DFT results

- ordered Sc₀.₄In₀.₄Al₀.₂N (R3m, rhombohedral): GGA-PBEsol a 3.173 Å, unit cell dimension c 38.40 Å
- Li₂ZnOSe (P4/mmm, tetragonal), Mn_Li defect, 1 in 16: r²SCAN (remark: doubtful: the moment doesn't fit the electron count, so bands are partly filled on this k-mesh) net μ_spin per cell 5.024 Bohr magnetons, maximum site-projected spin moment 3.901 Bohr magnetons
- TiVCo₄Sn₂ (P4/mmm, tetragonal): r²SCAN+rVV10 calculated band-gap energy 0.00 eV
- CuAlTe₂ (R-3m, rhombohedral), (11-20) facet, 6.0 Å film: GGA-PBE D(E) averaged from about 0.2 eV below to about 0.2 eV above EF 0.409 states/eV per atom
- ordered CuIn₀.₅Al₁.₅ (Fmm2, orthorhombic), (110) facet, 6.5 Å film: GGA-PBE (remark: doubtful: it includes the strain energy of another functional's geometry) surface energy per unit area 0.96 J/m^2
- SiC₃ (R3m, rhombohedral), under -0.75% of biaxial strain in the (0001) plane ({111} on the underlying cubic axes): TPSS calculated largest eigenvalue gap in the neighborhood of the Fermi level 1.203 eV, calculated energy separation between the highest filled and lowest empty states 1.203 eV
- TaNb3C3 (R3m), W substituting for Ta, 1 in 4: r²SCAN ΔE_sub 1.15 eV
- VMoW₂O₁₀ (Cm, monoclinic): SCAN magnetic moment per atom 0.18 Bohr magnetons per atom
- ZrGe₂Si₃N₈ (Pm, monoclinic), Va_N⁰ defect (site 1 of 8), 42-atom cell: DFT-LDA net μ_spin per cell 0.999 Bohr magnetons, maximum site-projected spin moment 0.239 Bohr magnetons
- Ti₃CoNi₂GeSi₂ (Pm, monoclinic): GGA-PBEsol average volume per atom 12.9 A^3/atom
- ScCu₂AlO₄ (C2/m, monoclinic), (010) facet, 6.1 Å film: DFT-LDA EA 2.93 eV
- layered hexagonal AlN, (11-20) facet, 8.3 Å film: DFT-LDA EA 2.89 eV [observed: AlN (wurtzite, P63mc): electron affinity 1.9 eV (298 K)]
- Pb₃Si₂GeCl₁₈ (R32, rhombohedral): DFT-LDA (remark: doubtful: it includes the strain energy of another functional's geometry) formation energy -1.21 eV atom⁻¹
- GeSb2Se4 (R3m): rev-vdW-DF2 average volume per atom 26.0 A^3/atom
- PtGa, thin (001)-oriented layer, about 8 Å thick, with Al for the outermost Pt: r²SCAN D(E) averaged from about 0.2 eV below to about 0.2 eV above EF 0.228 states/eV per atom
- ordered Ga₀.₆Al₀.₄P₀.₂As₀.₈ (R3m, rhombohedral): PBE+D3(BJ) calculated band-gap energy 0.83 eV
- ordered Sc₀.₆In₀.₄N (C2/m, monoclinic), Pb_In defect, 1 in 6: WC calculated largest eigenvalue gap in the neighborhood of the Fermi level 0.875 eV, calculated energy separation between the highest filled and lowest empty states 0.000 eV
- trigonal Te: vdW-DF2 average volume per atom 39.6 A^3/atom [observed: volume 33.99 Å³/atom (diffraction)]
- TiCrC₂ (R-3m, rhombohedral), (11-20) facet, 5.9 Å film: GGA-PBEsol (remark: doubtful) work function φ 4.35 eV
- 1T-PtSe2 (P-3m1), sheet, 1 layer: vdW-DF-C09 ionization energy 5.82 eV
- Sb6SSe4Te4 (Cm), sheet, 2 layers: r²SCAN+D3(BJ) me* 0.13 m_e
- BaFe₂PAs (I4mm, tetragonal): SevenNet-0 (machine-learned potential) average volume per atom 19.1 A^3/atom
- CuGaAl (F-43m, cubic), Cu_Ga⁰ defect, 24-atom cell: PBE+D3 D(E) averaged from about 0.4 eV below to about 0.4 eV above EF 0.291 states/eV per atom
- CoNiCu (Imm2), (100) surface, 6.1 Å film: GGA-PBE magnetic moment per atom 0.82 Bohr magnetons per atom